{"compound": "Ga5In2As7", "space_group": "P1", "method": "PET-MAD-S 1.6 (machine-learned potential)", "shear modulus (Hill average) [GPa]": 35.67, "Young's modulus (Hill average) [GPa]": 89.16, "Poisson's ratio (Hill average)": 0.250, "Vickers hardness (empirical estimate) [GPa]": 5.386, "longitudinal speed of sound in a polycrystal [km/s]": 4.463, "transverse speed of sound in a polycrystal [km/s]": 2.577}
{"compound": "MgMnSe2", "space_group": "R3m", "method": "MACE-MPA-0 (machine-learned potential)", "remark": "not the ground state", "shear modulus (Hill average) [GPa]": 14.73, "Young's modulus (Hill average) [GPa]": 39.85, "elastic constant C11 [GPa]": 70.77, "elastic constant C12 [GPa]": 36.52, "elastic constant C13 [GPa]": 31.19, "elastic constant C33 [GPa]": 66.94}
{"compound": "Zn4CdS5", "space_group": "I-4m2", "method": "MACE-MPA-0 (machine-learned potential)", "shear modulus (Hill average) [GPa]": 27.17, "Young's modulus (Hill average) [GPa]": 71.71, "elastic constant C11 [GPa]": 112.1, "elastic constant C12 [GPa]": 28.91, "elastic constant C13 [GPa]": 56.42, "elastic constant C33 [GPa]": 90.09}
{"compound": "BiNa3Se3", "space_group": "P213", "method": "PET-OMAD-S (machine-learned potential)", "shear modulus (Hill average) [GPa]": 12.43, "Young's modulus (Hill average) [GPa]": 31.42, "elastic constant C11 [GPa]": 42.41, "elastic constant C12 [GPa]": 12.05, "elastic constant C44 [GPa]": 10.88, "Poisson's ratio (Hill average)": 0.264}
{"compound": "ZrPbBr6", "space_group": "P312", "method": "rev-vdW-DF2", "shear modulus (Hill average) [GPa]": 4.32, "Young's modulus (Hill average) [GPa]": 11.40, "elastic constant C11 [GPa]": 21.23, "elastic constant C12 [GPa]": 11.71, "elastic constant C13 [GPa]": 2.81}
{"compound": "NbTaP2", "space_group": "P4/mmm", "method": "PET-OMAD-S (machine-learned potential)", "shear modulus (Hill average) [GPa]": 56.05, "Young's modulus (Hill average) [GPa]": 153.0, "elastic constant C11 [GPa]": 259.9, "elastic constant C12 [GPa]": 207.6, "elastic constant C13 [GPa]": 95.24, "elastic constant C33 [GPa]": 380.8}
{"compound": "SrMgO2", "space_group": "R-3m", "system": "at 4 GPa", "method": "PBE", "shear modulus (Hill average) [GPa]": 60.95, "Young's modulus (Hill average) [GPa]": 156.6, "elastic constant C11 [GPa]": 186.3, "elastic constant C12 [GPa]": 93.42, "elastic constant C13 [GPa]": 71.14}
{"compound": "La2ScAlO6", "space_group": "P4/mmm", "method": "PBEsol", "remark": "doubtful", "shear modulus (Hill average) [GPa]": 96.64, "Young's modulus (Hill average) [GPa]": 247.3, "elastic constant C44 [GPa]": 68.51}
{"compound": "TaMo2", "space_group": "P-3m1", "method": "MACE-MPA-0 (machine-learned potential)", "shear modulus (Hill average) [GPa]": 99.48, "Young's modulus (Hill average) [GPa]": 268.4, "elastic constant C11 [GPa]": 422.5, "elastic constant C12 [GPa]": 221.2, "elastic constant C13 [GPa]": 249.7, "elastic constant C33 [GPa]": 377.1}
{"compound": "RuAs4", "space_group": "P-1", "method": "PET-OMAD-S (machine-learned potential)", "shear modulus (Hill average) [GPa]": 71.44, "Young's modulus (Hill average) [GPa]": 176.7, "Poisson's ratio (Hill average)": 0.237, "longitudinal speed of sound in a polycrystal [km/s]": 5.406, "transverse speed of sound in a polycrystal [km/s]": 3.175, "elastic Debye temperature [K]": 394.2}
{"compound": "Nb6CN2", "space_group": "P-31m", "system": "ordering with P-31m symmetry, 33% of pairs unlike", "method": "MACE-MPA-0 (machine-learned potential)", "shear modulus (Hill average) [GPa]": 91.48, "Young's modulus (Hill average) [GPa]": 244.9, "highest zone-centre vibration of the computed cell [cm⁻¹]": 603.6, "energy relative to the P312 order [meV/atom]": -7.448}
{"compound": "GaIn3Se2S2", "space_group": "P3m1", "method": "PET-OMat-S+D3(BJ) (machine-learned potential)", "shear modulus (Hill average) [GPa]": 15.81, "Young's modulus (Hill average) [GPa]": 40.43, "elastic constant C11 [GPa]": 74.18, "elastic constant C12 [GPa]": 23.84, "elastic constant C13 [GPa]": 12.62, "elastic constant C33 [GPa]": 41.81}
{"compound": "MoW2Nb", "space_group": "P2/m", "method": "SevenNet-0 (machine-learned potential)", "shear modulus (Hill average) [GPa]": 41.63, "Young's modulus (Hill average) [GPa]": 118.6, "Poisson's ratio (Hill average)": 0.425, "longitudinal speed of sound in a polycrystal [km/s]": 4.777, "transverse speed of sound in a polycrystal [km/s]": 1.728, "elastic Debye temperature [K]": 229.2}
{"compound": "HgCdS2", "space_group": "R3m", "method": "Stillinger-Weber (force field)", "shear modulus (Hill average) [GPa]": 32.33, "Young's modulus (Hill average) [GPa]": 83.13, "elastic constant C11 [GPa]": 110.9, "elastic constant C12 [GPa]": 42.70, "elastic constant C13 [GPa]": 39.85, "elastic constant C33 [GPa]": 115.3}
{"compound": "3R graphite (C)", "system": "input structure: variant 2 in space group R-3m", "method": "GFN1-xTB (tight binding)", "shear modulus (Hill average) [GPa]": 110.5, "Young's modulus (Hill average) [GPa]": 275.4, "elastic constant C11 [GPa]": 1169, "elastic constant C12 [GPa]": 336.6, "elastic constant C13 [GPa]": 2.08, "elastic constant C33 [GPa]": 23.84, "experiment": "C (diamond, Fd-3m): shear modulus 535 GPa (isotropic average), Young's modulus 1000 GPa (type IIa)"}
{"compound": "beta-Sn3N4", "space_group": "P63/m", "method": "PET-MAD-S 1.6 (machine-learned potential)", "shear modulus (Hill average) [GPa]": 32.63, "Young's modulus (Hill average) [GPa]": 89.52, "elastic constant C11 [GPa]": 148.7, "elastic constant C12 [GPa]": 107.8, "elastic constant C13 [GPa]": 71.79, "elastic constant C33 [GPa]": 257.4, "experiment": "Sn3N4 (γ, spinel, Fd-3m): shear modulus 64 GPa (nanoindentation)"}
{"compound": "Ni2GeSi", "space_group": "Pmn21", "method": "PET-OMat-S (machine-learned potential)", "shear modulus (Hill average) [GPa]": 57.07, "Young's modulus (Hill average) [GPa]": 151.8}
{"compound": "InS", "space_group": "P63/mmc", "method": "LDA", "shear modulus (Hill average) [GPa]": 18.12, "Young's modulus (Hill average) [GPa]": 46.36, "elastic constant C11 [GPa]": 83.33, "elastic constant C12 [GPa]": 28.69, "elastic constant C13 [GPa]": 16.60}
{"compound": "SbTe", "space_group": "P-3m1", "method": "PBE+D3(BJ)", "shear modulus (Hill average) [GPa]": 28.86, "Young's modulus (Hill average) [GPa]": 71.12, "elastic constant C11 [GPa]": 86.74, "elastic constant C12 [GPa]": 21.05, "elastic constant C13 [GPa]": 31.40, "elastic constant C33 [GPa]": 59.74}
{"compound": "wurtzite CdS", "space_group": "P63mc", "method": "PET-OMAD-S (machine-learned potential)", "shear modulus (Hill average) [GPa]": 16.61, "Young's modulus (Hill average) [GPa]": 45.62, "elastic constant C11 [GPa]": 83.30, "elastic constant C12 [GPa]": 52.23, "elastic constant C13 [GPa]": 44.03, "elastic constant C33 [GPa]": 94.26, "experiment": "shear modulus 15 GPa, Young's modulus 42 GPa (hexagonal, polycrystal, 293 K), C11 90.7 GPa, C12 58.1 GPa (hexagonal, single crystal, constant electric field), C13 47.5 GPa (hexagonal, single crystal, 298 K), C33 93.6 GPa"}
{"compound": "InPd6Fe", "space_group": "P4/mmm", "method": "PET-OMat-S (machine-learned potential)", "shear modulus (Hill average) [GPa]": 50.65, "Young's modulus (Hill average) [GPa]": 136.2, "elastic constant C11 [GPa]": 185.7, "elastic constant C12 [GPa]": 123.2, "elastic constant C13 [GPa]": 128.1, "elastic constant C33 [GPa]": 184.1}
{"compound": "zinc-blende GaN", "space_group": "F-43m", "method": "PET-OMAD-S (machine-learned potential)", "shear modulus (Hill average) [GPa]": 100.1, "Young's modulus (Hill average) [GPa]": 253.2, "elastic constant C11 [GPa]": 260.9, "elastic constant C12 [GPa]": 138.8, "elastic constant C44 [GPa]": 139.5, "Poisson's ratio (Hill average)": 0.265, "experiment": "C11 285 GPa (4.7 K, picosecond acoustics); GaN (F-43m): Young's modulus 293 GPa (film, Berkovich nanoindentation), C12 149 GPa (film, 515 nm, 295 K, surface Brillouin scattering), C44 157.7 GPa (film, 515 nm, 295 K, surface Brillouin scattering); GaN (P63mc): shear modulus 118 GPa; GaN (wurtzite, P63mc): Poisson's ratio 0.23"}
{"compound": "ZnO", "space_group": "R-3m", "system": "in the unit cell of NiO", "method": "PBEsol", "shear modulus (Hill average) [GPa]": 95.48, "Young's modulus (Hill average) [GPa]": 259.1, "elastic constant C11 [GPa]": 422.0, "elastic constant C12 [GPa]": 234.6, "elastic constant C13 [GPa]": 246.7, "elastic constant C33 [GPa]": 408.1, "experiment": "unstrained ZnO (P63mc): Young's modulus 123 GPa (298 K, isotropic average from single-crystal elastic constants); unstrained ZnO (zincite, P63mc): shear modulus 46.8 GPa (single crystal, 298 K)"}
{"compound": "Mg3SSeTe", "space_group": "P3m1", "method": "PET-OMat-S (machine-learned potential)", "shear modulus (Hill average) [GPa]": 14.74, "Young's modulus (Hill average) [GPa]": 39.63, "elastic constant C11 [GPa]": 66.36, "elastic constant C12 [GPa]": 32.25, "elastic constant C13 [GPa]": 27.13, "elastic constant C33 [GPa]": 75.59}